According to PBEsol, hcp Ru (+1% biaxial strain in the (0001) plane) has a density of states within about 0.2 eV of the Fermi level of 0.803 states/eV per atom, a mean Fermi velocity of 6.493 10⁵ m/s, an energy relative to the unstrained cell of 5.541 meV/atom and a mean in-plane stress, positive in tension of 6.787 GPa.
According to PBE, LiAlZr2O6 [Pmm2] has a lattice constant a of 3.470 Å, a lattice constant b of 9.347 Å, a lattice constant c of 4.050 Å, a density of 3.949 g/cm³ and a mean distance to the nearest neighbour of 1.984 Å.
According to PBEsol, In2AlSb3 [P-3m1] has a formation energy of 0.0 eV/atom.
At the PBEsol level, V6FeAu [Pm-3] (+1.2% shear strain between [110] and [001]) shows a density of states within about 0.2 eV of the Fermi level of 1.002 states/eV per atom, an energy relative to the unstrained cell of 0.488 meV/atom and a shear stress of 0.996 GPa.
At the rigid-ion Morse (force field) level, Ca2TiSiO6 [P4/mmm] shows a bulk modulus of 203 GPa. In the lab, Ca2TiSiO6 (Fm-3m) shows a bulk modulus of 188 GPa (ultrasonic interferometry).
According to PBE+D3(BJ), WMoS2Se2 [P3m1] (-2% uniaxial strain along [11-20]) has a lattice constant a of 3.207 Å, a lattice constant c of 24.92 Å, a density of 7.598 g/cm³, a mean distance to the nearest neighbour of 2.449 Å, a shortest distance from Mo to its first shell of neighbours of 2.394 Å and a longest distance from Mo to its first shell of neighbours of 2.529 Å.
At the PBEsol level, fcc Pd (at 7.5 GPa) shows a density of states within about 0.2 eV of the Fermi level of 2.043 states/eV per atom, a mean Fermi velocity of 3.124 10⁵ m/s, a Drude plasma energy (mean over directions) of 7.737 eV and a resistivity times mean free path, ρλ (mean over directions) of 3.940 10⁻¹⁶ Ω m². In experiments on Pd (Fm-3m) at ambient pressure, the plasma energy is 6.5 eV (crystalline, Drude range up to 0.16 eV, damping 0.16 eV, optical).
According to PBEsol, HfMoN2 [P-6m2] has a lowest optical phonon at the zone centre (negative if imaginary) of 117.6 cm⁻¹.